DFT results

## trigonal MgGeN₂ in P3m1, (112̄0) facet, slab thickness = 6.5 Å
PBE+D3(BJ) results
ionisation energy: 4.91 eV

## tetragonal Cd in I4/mmm, (0 0 1) facet, slab thickness = 7.2 Å
DFT (r2SCAN) results
surface energy γ: 0.87 J/m²
experiment: Cd (phase not stated): mean surface energy 0.67 J/m² (573 K)

## rhombohedral ZrTiPTe₂ in R3m, two-dimensional crystal, number of layers: 1
DFT-LDA results
formation enthalpy: -1.06 eV atom⁻¹

## cubic Li in Im3̄m, (1 1 0) facet, slab thickness = 14.6 Å
DFT (PBE) results
workfunction: 3.22 eV
experiment: Li (bcc, Im-3m): work function 2.9 eV (polycrystal, field emission)

## monoclinic Ga₄In₂Se₃S₃ in Cm
PET-OMat-S+D3(BJ) (machine-learned potential) results
formation enthalpy: -0.59 eV atom⁻¹

## GaAlSb2 in P3m1, (11-20) surface, 4.4 Å film
PBE0@PBE results
calculated band-gap energy: 2.69 eV

## alpha-GeTe in R3m
r2SCAN+rVV10 results
remark: doubtful
calculated largest energy gap near the Fermi level: 0.579 eV
calculated occupied-unoccupied gap: 0.579 eV
experiment: band gap 0.6 eV (distorted rock salt)

## trigonal Mg₃Hg₃Se₅S in P31m
DFT (PBEsol) results
m_h* (harmonic average over directions): 0.164 m_0
energy of mixing ΔE_mix (reference states: HgMgS₂ and HgMgSe₂, both in space group P3m1): 8.080 meV atom⁻¹

## AlNbCSi in R3m, neutral Si vacancy, 28-atom cell, from the pure elements
vdW-DF-cx results
remark: doubtful: it includes the strain energy of another functional's geometry
formation enthalpy: 1.98 eV

## hexagonal AlWNbC in P6̄m2
DFT (r2SCAN) results
unit-cell parameter a: 3.055 angstrom
lattice parameter c: 13.69 angstrom

## monoclinic SnGe₂Te₃ in Cm, (0 1 0) facet, slab thickness = 8.5 Å
HSE06@PBE results
calculated lowest direct band-gap energy E_dir: 0.957 eV

## D023 Al₃Zr, Ga-for-Al substitution (site 2 of 3), x_Ga = 8.33%
DFT (PBE) results
density of states within about 0.4 eV of the Fermi energy: 0.289 states/eV per atom

## tetragonal Zr₂TiHfO₈ in I4̄2m, neutral Zr-site vacancy, supercell of 24 atoms
DFT (r2SCAN) results
net spin magnetisation per cell: 4 Bohr magnetons
largest atomic spin magnetic moment: 0.652 Bohr magnetons

## rhombohedral SnPb₄Se₄Te in R3m, (112̄0) facet, slab thickness = 4.3 Å
hybrid DFT (HSE06) results
ionisation energy: 5.00 eV

## tetragonal SnSi₇Ge₈ in I4̄m2, neutral Ge on the Si site (site 1 of 2), supercell of 32 atoms
DFT-LDA results
calculated largest energy gap near the Fermi level: 0.267 eV
calculated occupied-unoccupied gap: 0.267 eV

## tetragonal Ti₆Hf₂CN₇ in I4/mmm, Pb-for-Ti substitution (next to 1 C and 5 N), 1-in-12 replacement
DFT (r2SCAN) results
remark: doubtful: it includes the strain energy of another functional's geometry
energy of substitution: 8.54 eV

## monoclinic Ni₄PtIrCo₂Si₈ in Pm
DFT (PBEsol) results
remark: doubtful: it includes the strain energy of another functional's geometry
formation enthalpy: -0.62 eV atom⁻¹

## ScGaAlInO6 in R3, Zn substituting for Al, 1 in 4
DFT-LDA results
energy of substitution: 6.17 eV

## cubic AgCd₇ in Fm3̄m
DFT (r2SCAN) results
remark: doubtful
enthalpy of mixing ΔH_mix with respect to pure Fm3̄m cadmium and Fm3̄m silver: -9.099 meV atom⁻¹

## orthorhombic AlCuNi in Imm2, (0 1 0) facet, slab thickness = 6.6 Å
AM05 results
remark: doubtful: it includes the strain energy of another functional's geometry
surface energy γ: 2.33 J/m²

## rock-salt SnSe in Fm-3m, (001) surface, 9.0 Å film
LAK results
ionisation energy: 4.04 eV
experiment: SnSe (orthorhombic (GeS-type, Pnma)): ionisation energy 4.92 eV ((100) face, XPS secondary cut-off)

## hexagonal SrBa₃H₆N₂Se₁₂ in P6̄, P-for-Se substitution (2-fold site), 1-in-12 replacement
DFT (r2SCAN) results
unit-cell parameter a: 8.529 angstrom
lattice parameter c: 9.059 angstrom
average distance from the impurity site to its closest neighbour: 1.628 angstrom
change in average atomic volume: -0.043 %

## W2Se3S in Cm, sheet, 2 layers
vdW-DF results
calculated band-gap energy: 1.34 eV

## orthorhombic W₄Ge₃Si₅ in Amm2, neutral Si-site vacancy (next to 1 Ge, 4 Si and 5 W), supercell of 24 atoms
optB88-vdW results
density of states within about 0.4 eV of the Fermi energy: 0.335 states/eV per atom

## monoclinic Be₂BrCl₃ in Cm
rev-vdW-DF2 results
formation enthalpy: -1.49 eV atom⁻¹

## monoclinic SbVSe₄ in P2/m, two-dimensional crystal, number of layers: 1
DFT (PBE) results
workfunction: 5.25 eV

## TiSe in Pnma, (001) surface, 12.5 Å film
PET-MAD-S 1.6 (machine-learned potential) results
surface energy γ: 0.97 J/m²

## half-Heusler MnNiSb in F4̄3m, (1 1 0) facet, slab thickness = 10.3 Å
DFT-LDA results
workfunction: 4.46 eV

## trigonal Hf₂CN in P3̄m1, Bi-for-Hf substitution, 1-in-18 replacement
DFT (PBE) results
density of states within about 0.4 eV of the Fermi energy: 0.288 states/eV per atom

## trigonal WZrC in P3m1, (112̄0) facet, slab thickness = 4.7 Å
DFT (r2SCAN) results
density of states within about 0.2 eV of the Fermi energy: 0.519 states/eV per atom

## AlCu in R-3m
DFT (PBE) results
formation enthalpy: -0.12 eV atom⁻¹
experiment: AlCu (η2, C2/m): formation enthalpy -39.9 kJ/mol

## monoclinic CoRuGeSi in P2₁
SevenNet-l3i5 (machine-learned potential) results
remark: without LO-TO splitting
top zone-centre optical mode: 380 cm^-1